Simulation summary

As measured, CuAlTe2 (I-42d) has a band gap of 2.06 eV. At the DFT-PBE level, chalcopyrite CuAlTe2 shows a calculated smallest direct gap of 1.028 eV.
At the DFT-r2SCAN level, LiBrF in I4/mmm, #139 shows a calculated smallest direct gap of 0.956 eV.
Experiment gives unstrained C (diamond, Fd-3m) a smallest direct gap of 7.3 eV (298 K). According to DFT-HSE06, diamond (C) ((110) plane strained biaxially by +3%) has a calculated smallest direct gap of 6.232 eV.
As measured, WMoSe4 (alloy, P63/mmc) has a smallest direct gap of 1.6 eV (80 K, reflectance). According to rSCAN, WMoSe4 in P-3m1, #164 has a calculated smallest direct gap of 1.403 eV.
At the DFT-PBE level, K4ZnP2 in R-3m shows a calculated smallest direct gap of 1.141 eV.
According to HSE06@PBE, W2SeTe3 in P3m1, #156 has a calculated smallest direct gap of 1.427 eV.
According to DFT-PBE, Li2TaNbO6 in R3, #146 (+2.4% [1-100] uniaxial strain) has a calculated smallest direct gap of 3.452 eV.
According to HSE06@PBE, K4ZnPAs in R3m, #160 has a calculated smallest direct gap of 1.526 eV.
According to DFT-HSE06, Ag2CO3 in C2/m, #12 has a calculated smallest direct gap of 1.945 eV.
According to HSE06@PBE, Au2BiAsO8 in C2, #5 (+1% [100] uniaxial strain) has a calculated smallest direct gap of 2.521 eV.
According to PBE0@PBE, Pb2ZrSnSe6 in Cm, #8 ([100]–[010] shear strain: +2.25%) has a calculated smallest direct gap of 2.272 eV.
At the DFT-PBE level, LaYO3 in P3m1, #156 shows a calculated smallest direct gap of 4.446 eV.
According to PBEsol+SOC, a sheet of BiTeI (+1% equibiaxial in-plane strain) has a calculated smallest direct gap of 1.004 eV.
At the DFT-PBEsol level, CuAlC2O6 in R-3, #148 shows a calculated smallest direct gap of 1.425 eV.
According to HSE03, SnGe3S2Se2 in Imm2, #44 has a calculated smallest direct gap of 0.736 eV.
Measurements on unstrained La2ZnTiO6 (P21/c) find a band gap of 3.9 eV (powder, diffuse reflectance). According to HSE03, La2ZnTiO6 in R-3, #148 ((0001) plane strained biaxially by -3%) has a calculated smallest direct gap of 4.458 eV.
At the DFT-r2SCAN level, K2O6BrCl in Cm, #8 shows a calculated smallest direct gap of 4.209 eV.
At the DFT-PBEsol level, Y2Sc2AlN5 in Cm, #8 (-2.4% [100] uniaxial strain) shows a calculated smallest direct gap of 0.854 eV.
According to DFT-PBE, Hf3TiO8 in P-4m2, #115 (constrained to the Hf3ZrO8 lattice) has a calculated smallest direct gap of 2.325 eV.
As measured, unstrained AlP (zincblende, F-43m) has a smallest direct gap of 3.62 eV (300 K, excitonic gap, photoluminescence). According to GW (G0W0 from PBE), AlP in P63mc (on the lattice of AlAs) has a calculated smallest direct gap of 2.950 eV.
According to DFT-PBE, RbAgAu6S4 in Cm, #8 (+1% [010] uniaxial strain) has a calculated smallest direct gap of 0.890 eV.
According to PBE0, La2Cl3Br3 in Pm, #6 has a calculated smallest direct gap of 5.743 eV.
In the lab, MgZnO2 (alloy, P63mc) shows a band gap of 4.5 eV (film). According to HSE06@PBE, MgZnO2 in P3m1, #156 (at 4 gigapascals) has a calculated smallest direct gap of 3.692 eV.
According to MS2, a sheet of In2Se3 has a calculated smallest direct gap of 0.900 eV.
According to GW (G0W0 from LDA), Al3AsSb2 in P3m1, #156 has a calculated smallest direct gap of 0.652 eV.
According to DFT-HSE06, SnSi2O6 in C2, #5 (-3% [100] uniaxial strain) has a calculated smallest direct gap of 5.452 eV.
In the lab, SiO2 (P42/mnm) at ambient pressure shows an optical gap of 8.75 eV (single crystal, 290 K, optical absorption threshold). At the PBE0@PBE level, SiO2 in P3221, #154 (at 9 gigapascals) shows a calculated smallest direct gap of 9.052 eV.
At the GW (G0W0 from PBEsol) level, SnSiO4 in Cmmm, #65 (constrained to the TiSiO4 lattice) shows a calculated smallest direct gap of 5.022 eV.
Experiment gives BN (hexagonal (h-BN), P63/mmc) a smallest direct gap of 6.4 eV (film, 300 K, photocurrent spectroscopy). At the non-SCC DFTB (tight binding) level, w-BN in P63mc, #186 (+1.5% strain along the [0001] axis, no transverse cell relaxation) shows a calculated smallest direct gap of 8.203 eV.
At the DFT (LDA) level, In2Ga2SSe3 in P3m1, #156 ((0001) plane strained biaxially by -0.5%) shows a calculated smallest direct gap of 0.442 eV.
Experiment gives MgZn2O3 (alloy, P63mc) a band gap of 3.99 eV (film, optical transmission). At the DFT-HSE06 level, MgZn2O3 in P63mc, #186 shows a calculated smallest direct gap of 3.002 eV.
According to HSE06@PBE, Ca2PbSnF8 in P4mm, #99 has a calculated smallest direct gap of 4.192 eV.